NiSe₂ in P-1, no. 2 | r2SCAN+rVV10 | volume 18.3 Å³ per atom; vs experimental value: NiSe2 (Pa-3): volume = 17.67 Å³/atom (diffraction)
CsTcO4 in Pnma | r2SCAN | density 4.01 g/cm³ | energy above competing phases -156 meV/atom | cohesive energy 4.90 eV/atom
Ni₃S₄(0001) surface in P-3m1, no. 164, spin-paired calculation | PBE | work function 5.66 eV
Al₂NiGd(130) surface in Cmcm, no. 63 | RPBE | adsorption energy of N by RPBE -1.28 eV
anatase-type TaON(100) surface | r2SCAN | surface energy 1.03 J/m²
ZrPbF₆ in C2/m, no. 12 | r2SCAN | volume 13.9 Å³ per atom
RhLa in P6₃/mmc, no. 194 | r2SCAN | formation energy -0.53 eV per atom; vs experimental value: RhLa (Cmcm): formation enthalpy = -113 kJ/mol (298 K, high temperature calorimetry)
Ni₂LaSi₂(101) surface in I4/mmm, no. 139, spin-paired calculation | r2SCAN | surface energy 1.44 J/m²
Cu₆Th₂Ba in P6/mmm, no. 191 | r2SCAN | volume 21.1 Å³ per atom
HfCl2F2 in I4/mmm | r2SCAN+rVV10 | electron effective mass 1.17 electron masses
ZrNiSi in F-43m, interstitial He | r2SCAN | binding energy of one added He atom -1.72 eV | volume that one added He atom takes up 3.6 Å³ | change of the cell's net moment with one He atom added 0.00 μB
Cu₂Sr(11-20) surface in P6/mmm, no. 191 | PBE | work function 3.12 eV
V₆Rh₅InO₂₄ in C2/m, no. 12 | LDA | formation energy -2.00 eV per atom
Pt₂Ba in P6/mmm, no. 191 | PBE | calculated band gap 0.00 eV
SnS with 50% SnSe, doped with 10^19 cm⁻³ Na, grown at 700 °C with anion share 1 | VASP (PBEsol with hybrid band edges) | log10 of the holes per cm³ 19.83 | log10 of the compensating charge per cm³ 15.19 | supersaturation -0.478 eV
hcp Zn in P6₃/mmc, no. 194 | r2SCAN | density 7.57 g/cm³ | energy above competing phases 0 meV/atom | cohesive energy 1.47 eV/atom | states at Fermi level 0.18 per eV per atom; vs experimental value: density = 7.133 g/cm³ (at STP), cohesive energy = 1.35 eV per atom (hcp, 0 K)
Hf₂MgLiSi₂ in P-4m2, no. 115 | PBE | magnetic moment 0.00 μB per atom
BaN₆ in P2₁/m, no. 11 | r2SCAN | calculated band gap 4.26 eV
As-doped Al₁₀Ga₂₆N₃₆ | HSE06 multiphonon capture (equal parabolas, linear coupling) plus radiative capture | log10 of the hole capture coefficient -7.41 cm³/s
Ga₃InPAs₃/GaAs (cation first, ε = −0.4% in GaAs) | HSE06 with PBE spin-orbit shift and PBE potential alignment (remark: positive if it keeps its carrier in the second material) | conduction band offset -0.124 eV
ScTlTe₂ in P-3m1, no. 164 | r2SCAN+rVV10 | volume 31.6 Å³ per atom
Au₂Pd₉Mg₁₀ in P-3, no. 147 | r2SCAN | volume 16.0 Å³ per atom
CdSb₂O₆ in P-31m, no. 162 | optB86b-vdW | calculated band gap 1.49 eV; vs experimental value: band gap = 3.48 eV (powder, diffuse reflectance)
H|Si3|F at −1% strain with 15×10¹² holes per cm² | Quantum ESPRESSO (PBE, charged gate) | Stark shift of the gap -52 meV | capacitance-equivalent thickness 1.76 nm
Sc₂Zn₂Cu₅S₈ in Pm, no. 6, element: Cu, temperature: 600, vacancies: 0 | PET-MAD, by classical dynamics | activation energy of Cu's diffusion in the perfect crystal, in dynamics under a universal potential 0.28 eV
InP/Ge with a cation-terminated interface and Si–Al pairs at +1.8% strain | VASP (LAK) (remark: positive if it keeps its carrier in the second material) | valence band offset 1.17 eV | conduction band offset 0.156 eV
Sr2Pb2Ti3O10 in Fmm2 | r2SCAN+rVV10 | volume 12.8 Å³ per atom
HfO2: monoclinic HfO2 with 2 C and 2 F added, and 2 O removed, structure 2b3cce | Our DFT code (PBEsol) | energy from the start -0.97 eV
zinc-doped GaP with a dopant concentration of 10^17.6 cm⁻³, annealed at 500 °C after growth at 1000 °C, an anion share of 0.3 and a hydrogen partial pressure of 10^−2 bar | Our DFT code (r2SCAN) (remark: an upper limit) | log10 of the compensating charge per cm³ 12
CuPbI₃ in R3m, no. 160 | r2SCAN+rVV10 | density 6.06 g/cm³ | cohesive energy 2.78 eV/atom
HoTe₃ in Cmcm, no. 63 | r2SCAN+rVV10 | formation energy -1.05 eV per atom
BaBr₂·2H₂O in P4/nmm, no. 129 | r2SCAN | formation energy -1.52 eV per atom; vs experimental value: BaH4(BrO)2 (C2/c): formation enthalpy = -1366 kJ/mol (table of standard values taken from Lange's Handbook)